DFT results

Crystal, Symmetry, System, Method, Remark, Theoretical band-gap energy [eV], measured
germanium monosulfide, -, "two-dimensional structure, lattice parameters set to GeSe values", HSE06 hybrid DFT, -, 2.4, -
NaCl-type strontium selenide, -, -, RPBE, -, 2.7, "optical gap 3.73 eV (NaCl type, 300 K, absorption edge)"
ordered BeCdSe0.5Te1.5, C2, -, HSE06 hybrid DFT, -, 2.4, -
ordered CsTa0.5Nb0.5O3, Pmm2, "(001) biaxial strain, ε_∥ = -3.6%, ε_⊥ = 0", DFT (PBEsol), -, 1.9, -
As2EuPdRu, P4/nmm, -, DFT (PBE), -, 0.0, -
ordered W0.5Mo0.5S1.5Te0.5, P3m1, -4.5% (0001) biaxial strain, GW (G0W0 from LDA), -, 0.8, -
Al2As3In, C222, under uniaxial strain of -0.8% in the [010] direction, HSE06@PBE, -, 1.8, -
SeTe3VW, P3m1, -, r2SCAN meta-GGA, doubtful: so small a gap may close between the k-points, 0.0, -
ordered W0.5Mo0.5Se1.5Te0.5, P3m1, -, DFT-LDA, -, 0.6, -
Ni3TeO6, R3, spins alternating (10-10) planes, r2SCAN meta-GGA, -, 1.5, "Ni3TeO6 (R3): band gap 2.6 eV (single crystal, optical transmittance)"
Al2GaN4Y, P-42m, -, HSE06@PBE, -, 3.1, -
InScO3, P3m1, -, mBJ, -, 3.9, -
C2GeLa6Zn, P4/mmm, -, DFT (PBEsol), -, 0.0, -
TiReS2Te2, P3m1, -, DFT (PBEsol), -, 0.0, -
cubic strontium stannate, -, pressurized to 5 GPa, MS2, -, 2.2, SrSnO3 (Pnma) at ambient pressure: band gap 4.16 eV
ordered Cd0.2Zn0.8Se, I-4m2, -, DFT (PBE), -, 0.9, "Cd0.2Zn0.8Se (alloy, zincblende, F-43m): band gap 2.37 eV (film, 300 K, spectroscopic ellipsometry)"
cubic germanium monotelluride, -, -, DFT (PBEsol), doubtful: the gap is so narrow that the bands may be crossed or inverted, 0.1, GeTe (R3m): optical gap 0.5 eV
MgGaSe2I, P2/m, -, GW (G0W0 from PBE), -, 1.3, -
ordered AlP0.25As0.75, Cm, lattice parameters set to Ga4PAs3 values, r2SCAN meta-GGA, -, 2.1, -
ordered InAs0.75P0.25, P-43m, -, PBE+D3(BJ), -, 0.0, -
B7InN8, Amm2, pressurized to 1 GPa, rSCAN, -, 0.6, -
ordered In0.5Ga0.5S0.5Te0.5, Fmmm, pressurized to 2 GPa, DFT-LDA, -, 0.0, -
InN6Sc2Y3, P3m1, +1% (0001) biaxial strain, RPBE, -, 0.6, -
t-tellurium, -, -1% (0001) biaxial strain, WC, doubtful: the gap is so narrow that the bands may be crossed or inverted, 0.1, "unstrained Te (P3121): band gap 0.33 eV (0 K, direct)"